r²SCAN+rVV10 gives Fm-3m Yb(110) on P-4m2 HgCdTe2(100) [zincblende (110)] (remark: this method failed a lab check: work of separation) a work of interfacial separation of 2.34 J/m^2.
r²SCAN+rVV10 predicts that the cubic CdS (111)A/GaAs (111)B interface, lattice match 3 has a work of interfacial separation of 1.75 J/m^2, a minimum interfacial distance of 2.34 Å and a dipole-induced potential shift at the interface of -1.05 eV.
r²SCAN+rVV10 predicts that the Ag (110)/Bi2Se3 (0001) interface has a minimum interfacial distance of 2.64 Å and a dipole-induced potential shift at the interface of -0.346 eV.
DFT (r2SCAN) predicts that ScCu2Al intermetallic (space group Fm-3m) has a calculated density of 5.66 g/cc, an E_hull (compound itself excluded from the hull) of -17 meV/atom, a cohesive energy of 4.29 eV per atom and a density of states at the Fermi level of 0.37 per eV per atom.
r²SCAN with HSE06 band edges gives the interface between Au and In2AsP (001) (remark: this method failed a lab check: a barrier's change between two contacts on one III–V crystal; this method failed a lab check: a barrier's change between two nitrides or other such compounds on Si or Ge) a barrier height Φ_Bn of 0.0708 eV and a barrier height Φ_Bp of 0.680 eV.
DFT (r2SCAN) gives the plutonium gallium antimonide PuGaSb2 (space group C2221) a calculated density of 8.86 g/cc, an E_hull (compound itself excluded from the hull) of 41 meV/atom, a cohesive energy of 3.38 eV per atom and a density of states at the Fermi level of 0.33 per eV per atom.
r²SCAN+rVV10 with HSE06 band edges predicts that TiRu (110) on Bi2Se3O10 (100) (remark: this method failed a lab check: a barrier's change between two metals on one substrate) has a barrier height Φ_Bn of 1.56 eV and a barrier height Φ_Bp of 3.13 eV.
r²SCAN+rVV10 with HSE06 band edges predicts that a RbLuO2 (0001)/TiO2 (110) [P42/mnm] junction has a valence band offset of RbLuO2 with respect to TiO2 of 2.17 eV and a conduction band offset of RbLuO2 with respect to TiO2 of 3.97 eV.
r²SCAN+rVV10 with HSE06 band edges gives Fm-3m Rb2O(111) on P-3m1 MgBr2(0001), fit 2 a valence band offset of Rb2O with respect to MgBr2 of 5.02 eV and a conduction band offset of Rb2O with respect to MgBr2 of 2.30 eV.
r²SCAN+rVV10 predicts that the Cs2P3 (001)/SnO2 (100) interface has a work of interfacial separation of 0.545 J/m^2, a minimum interfacial distance of 2.92 Å and a dipole-induced potential shift at the interface of -4.55 eV.
HSE06 with r²SCAN's spin-orbit shift predicts that a HfS2/BiI3 van der Waals heterostructure has a computed bandgap of BiI3 of 2.16 eV and a computed bandgap of HfS2 of 2.01 eV.
r²SCAN+rVV10 with HSE06 band edges predicts that Mo2N (100) on SrO (100) (remark: this method failed a lab check: a barrier's change between two metals on one substrate) has a barrier height Φ_Bn of 1.72 eV and a barrier height Φ_Bp of 3.05 eV.
r²SCAN+rVV10 gives the SrNb4O6 (001)/Bi2Se3 (0001) interface a minimum interfacial distance of 3.06 Å and a dipole-induced potential shift at the interface of -2.99 eV.
r²SCAN+rVV10 with HSE06 band edges gives K (110) on CuGaTe2 (110) (remark: this method failed a lab check: a barrier's change between two metals on one substrate) a barrier height Φ_Bn of 0.991 eV and a barrier height Φ_Bp of 0.209 eV.
r²SCAN+rVV10 predicts that R-3m Ti5Al2C3(0001) on Fd-3m ZnCr2O4(111) (remark: this method failed a lab check: work of separation) has a work of interfacial separation of 2.95 J/m^2.
r²SCAN+rVV10 predicts that Cmcm Nb2B3(010) on Pnma TiSi(210) has a work of interfacial separation of 3.60 J/m^2, a minimum interfacial distance of 2.31 Å and a contact potential difference (CPD) of -0.500 eV.
r²SCAN+rVV10 with HSE06 band edges gives a SnSb2Te4/GaSe van der Waals heterostructure (remark: this method failed a lab check: barrier for holes) a valence band offset of GaSe with respect to SnSb2Te4 of -1.34 eV.
r²SCAN+rVV10 predicts that the FeP2 (101)/InGaAs2 (001) [zincblende (100)] interface has a work of interfacial separation of 1.73 J/m^2, a minimum interfacial distance of 2.30 Å and a dipole-induced potential shift at the interface of 0.678 eV.
DFT (r2SCAN) predicts that the iron gallium silicide Fe12GaSi3 (space group R-3m) has a formation enthalpy of -0.16 eV per atom.
DFT (r2SCAN) gives the interface between WC and InAlAs2 (110) an interfacial energy σ of 2.59 J/m^2.
r²SCAN+rVV10 gives the Cu (110)/AlAs (110) interface, lattice match 2 (remark: this method failed a lab check: work of separation) a work of interfacial separation of 1.71 J/m^2.
r²SCAN+rVV10 predicts that the Al (110)/Bi2TeO5 (100) interface, lattice match 2 has a minimum interfacial distance of 1.82 Å and a dipole-induced potential shift at the interface of 0.695 eV.
r²SCAN+rVV10 gives the Ag (100)/BaSiO3 (001) interface a minimum interfacial distance of 2.44 Å and a dipole-induced potential shift at the interface of 1.73 eV.
DFT (r2SCAN) predicts that cubic perovskite EuTiO3 (remark: the magnetic order is undecided) has a net spin moment of 0.00 Bohr magnetons per atom. When EuTiO3 (perovskite, slightly tetragonal at low temperature, I4/mcm) is measured, the saturation moment per atom is 1.346 μB (powder, SQUID magnetometry).